Computed values

With DFT-PBEsol, we obtain for GaAlO3 (space group R3m) (+0.8% biaxial strain in the (11-20) plane) an electron effective mass of 0.29 electron masses.

Calculations on ordered AlSe₀.₅S₀.₅ (space group P3m1) (+4.5% (0001) biaxial strain, out-of-plane dimension fixed) with r2SCAN+D3(BJ) yield a mean distance to the nearest neighbour of 2.425 Å, a shortest distance from Al to its first shell of neighbours of 2.385 Å and a longest distance from Al to its first shell of neighbours of 2.577 Å.

Calculations on 3C-GeC (under uniaxial strain of +2.4% in the [111] direction) with GFN1-xTB (tight binding) yield a calculated band gap of 2.7 eV.

Calculations on ScYO3 (space group P3m1) with DFT-PBE yield a formation energy of -3.5 eV per atom.

Calculations on HfSiC₂ (space group P3m1) (sheared by +0.75% between the [11̄00] and [0001] axes) with PET-OMat-S (machine-learned potential) yield an energy relative to the unstrained cell of 0.078 meV/atom and a shear stress of 0.177 GPa.

With PBE+D3(BJ), we obtain for AgLiCl₂ (space group R3̄m) a hole mass (harmonic mean over directions) of 1.031 m_e.

With revPBE+D3(BJ), we obtain for MgO (space group Fm-3m) a calculated band gap of 5.0 eV. Measurements on MgO (Fm-3m) find a band gap of 7.8 eV (direct).

Calculations on GaYInScN₄ (space group P2/m) (under uniaxial strain of -0.8% in the [100] direction) with DFT-PBEsol yield a lattice constant a of 5.599 Å, a lattice constant b of 3.213 Å, a lattice constant c of 5.666 Å, a density of 6.475 g/cm³, a mean distance to the nearest neighbour of 2.212 Å and a shortest distance from In to its first shell of neighbours of 2.229 Å.

Calculations on ordered GeS₀.₂₅Se₀.₅Te₀.₂₅ (space group Pm) ((001) plane strained biaxially by +2%) with rev-vdW-DF2 yield a lattice constant a of 4.552 Å, a lattice constant b of 3.998 Å, a lattice constant c of 10.98 Å, a density of 5.052 g/cm³, a mean distance to the nearest neighbour of 2.559 Å and a shortest distance from Ge to its first shell of neighbours of 2.406 Å.

Calculations on paraelectric TaLiO₃ with DFT-r2SCAN yield a calculated band gap of 3.7 eV. Experiment gives TaLiO3 (R3c) a band gap of 4.53 eV (powder, diffuse reflectance).

Calculations on HgF₂ (space group Fm3̄m) with PBE+D3(BJ) (remark: without LO-TO splitting) yield a highest zone-center phonon of 227 cm⁻¹.

With DFT-PBE, we obtain for Cd₃SSe₂ (space group P3̄m1) (3 GPa) a volume of 22 Å³ per atom.

Calculations on Au (space group Im3̄m) with PET-MAD-S 1.6 (machine-learned potential) yield a volume of 18 Å³ per atom. Measurements on Au (Fm-3m) find a volume of 16.88 Å³/atom (293 K, diffraction).

With PET-MAD-S 1.6 (machine-learned potential), we obtain for pyrite-type PdSe₂ (3 GPa) an enthalpy relative to the octahedral (1T) structure of 24.53 meV/atom.

With DFT (LDA), we obtain for ordered In₀.₃₇₅Ga₀.₃₇₅Al₀.₂₅N (space group P3m1) (remark: doubtful: it includes the strain energy of another functional's geometry) a formation energy of -0.9 eV per atom.

Calculations on CdZnSi2S6 (space group R3) (+1.12% shear strain between [11-20] and [1-100]) with DFT-PBEsol yield a hole mass (harmonic mean over directions) of 0.621 m_e, an energy relative to the unstrained cell of 0.338 meV/atom and a shear stress of 0.526 GPa.

With SevenNet-l3i5 (machine-learned potential), we obtain for Sn₃AuZr₅ (space group P6₃/mcm) (remark: without LO-TO splitting) a highest zone-center phonon of 200 cm⁻¹.

Calculations on NiPt₃GeSi₃ (space group Pm) (8 GPa) with DFT-PBEsol yield a density of states within about 0.2 eV of the Fermi level of 0.266 states/eV per atom.

Calculations on Hf3ZrO8 (space group I-42m) (+3% uniaxial strain along [001], other dimensions held) with DFT-PBEsol yield an energy relative to the unstrained cell of 8.853 meV/atom and a uniaxial stress, positive in tension of 8.537 GPa.

With r2SCAN+rVV10, we obtain for cubic SrTiO3 (space group Pm-3m) (+1.6% uniaxial strain along [110], other dimensions held) an energy relative to the unstrained cell of 3.037 meV/atom and a uniaxial stress, positive in tension of 5.465 GPa.

With LAK, we obtain for AgMo₃ (space group P2/m) a density of states within about 0.2 eV of the Fermi level of 0.682 states/eV per atom and a mean Fermi velocity of 4.127 10⁵ m/s.

With LAK, we obtain for Pt2Ir2GeSi3 (space group Pm) (on the lattice of Pt2Ni2GeSi3) a density of states within about 0.2 eV of the Fermi level of 0.115 states/eV per atom.

Calculations on Al₃Ga₂BP₆ (space group P3m1) with PET-OMAD-S (machine-learned potential) yield a volume of 19 Å³ per atom.

Calculations on Fe₃LaSi₂ (space group P6/mmm) ((0001) plane strained biaxially by +2.4%) with DFT-PBE yield a magnetic moment of 0.0 μB per atom.